When scandium indium aluminum nitride (ScInAlN3) (C2/m) is calculated with SevenNet-l3i5 (machine-learned potential), the bulk modulus is 177 GPa.

When α-wolfram is calculated with DFT-PBEsol, the bulk modulus is 327 GPa. As measured, it has a bulk modulus of 323.2 GPa (300 K).

When copper tin oxide (CuSnO2) (P4mm) is calculated with rev-vdW-DF2, the bulk modulus is 35 GPa.

When γ-gallium monoselenide (R3m) is calculated with PET-MAD-S 1.6+D3(BJ) (machine-learned potential), the bulk modulus is 33 GPa. Measurements on GaSe (P-6m2) find a bulk modulus of 35.5 GPa (synchrotron X-ray diffraction in a diamond anvil cell).